Simulation summary

zirconium hafnium carbide ZrHfC₂ (P-6m2) / GGA-PBEsol / D_calc: 9.802 g cm⁻³ / average nearest-neighbor distance: 2.312 Å / lattice constant a: 3.334 Å / c: 5.170 Å / average distance from the Hf site to its 6 nearest neighbors: 2.304 Å
Ca2N (R-3m), at 1 GPa / GGA-PBE / average DOS within approximately ±0.2 eV of the Fermi level: 0.295 states/eV per atom / Fermi velocity averaged over the Fermi surface: 4.695 10⁵ m/s / Drude plasma energy ħω_p averaged over directions: 2.745 eV / Drude plasma frequency for light polarized in the basal plane: 3.286 eV / Drude plasma frequency for light polarized along c: 1.006 eV / orientation-averaged ρλ product: 31.09 10⁻¹⁶ Ω m² [measured: Ca2N (R-3m) at ambient pressure: plasma energy = 2.78 eV (Drude-Lorentz fit to reflectivity)]